DFT results

| formula | symmetry | case | theory | result | observed |
|---|---|---|---|---|---|
| demicheleite-(Cl) (bismuth thiochloride) | No. 62 | neutral H interstitial, 24-atom cell | PBE+D3 | calculated widest gap near the Fermi level 1.534 eV; calculated gap between filled and empty levels 0.000 eV | undoped BiSCl (Pnma): band gap 1.89 eV (experimental value quoted from Springer Materials) |
| greenockite (cadmium monosulfide) | - | neutral Cd interstitial, 36-atom cell | GGA-PBEsol | calculated widest gap near the Fermi level 0.545 eV; calculated gap between filled and empty levels 0.000 eV | undoped CdS (greenockite, P63mc): band gap 2.4 eV |
| Cd2ZrO4 | No. 227 | neutral O vacancy defect, 28-atom cell | HSE06@PBE | calculated widest gap near the Fermi level 2.368 eV; calculated gap between filled and empty levels 2.368 eV | - |
| Pb2SSe | No. 47 | under +0.75% of biaxial strain in the (100) plane ({110} on the underlying cubic axes) | GGA-PBE | calculated widest gap near the Fermi level 0.237 eV; calculated gap between filled and empty levels 0.237 eV | unstrained PbS0.5Se0.5 (alloy, Fm-3m): band gap 0.33 eV (300 K) |
| GeSiO4 | No. 113 | neutral O interstitial, 24-atom cell | GGA-PBEsol | calculated widest gap near the Fermi level 3.026 eV; calculated gap between filled and empty levels 3.026 eV | - |
| InAlN2 | No. 156 | - | PBE0@PBE | calculated widest gap near the Fermi level 2.726 eV; calculated gap between filled and empty levels 2.726 eV | Al0.5In0.5N (alloy, wurtzite, P63mc): optical gap 2.56 eV (film, sputtered on sapphire, degenerate n-type 10^20-10^21 cm-3, Burstein-Moss shifted) |
| Mg2Zn3O5 | No. 160 | neutral Mg interstitial, 30-atom cell | HSE06@PBE | calculated widest gap near the Fermi level 1.462 eV; calculated gap between filled and empty levels 1.462 eV | Zn0.6Mg0.4O (alloy, wurtzite, P63mc): optical gap 4.35 eV (film, 298 K, approximate, excitonic absorption edge, barrier layers, optical transmittance) |
| Sn2GeS2Se4 | - | neutral Sn-on-Se antisite (site 3 of 4) in a sheet, 27-atom cell | DFT-LDA | calculated widest gap near the Fermi level 0.336 eV; calculated gap between filled and empty levels 0.039 eV | - |
| GeSi3O8 | No. 12 | F at the O position (site 1 of 3), 4.17% F | r²SCAN | calculated widest gap near the Fermi level 3.518 eV; calculated gap between filled and empty levels 0.000 eV | - |
| La3YO6 | No. 6 | F at the O position (site 1 of 6), 16.7% F | HSE | calculated widest gap near the Fermi level 4.166 eV; calculated gap between filled and empty levels 0.525 eV; net spin moment of the cell 1 μB; largest spin moment on one atom 0.203 μB | - |
| Na2CaOF2 | No. 123 | - | PBE0 | calculated widest gap near the Fermi level 4.367 eV; calculated gap between filled and empty levels 4.367 eV | - |
| Sc2In2AlN5 | No. 44 | - | r2SCAN+rVV10 | calculated widest gap near the Fermi level 1.929 eV; calculated gap between filled and empty levels 1.929 eV | - |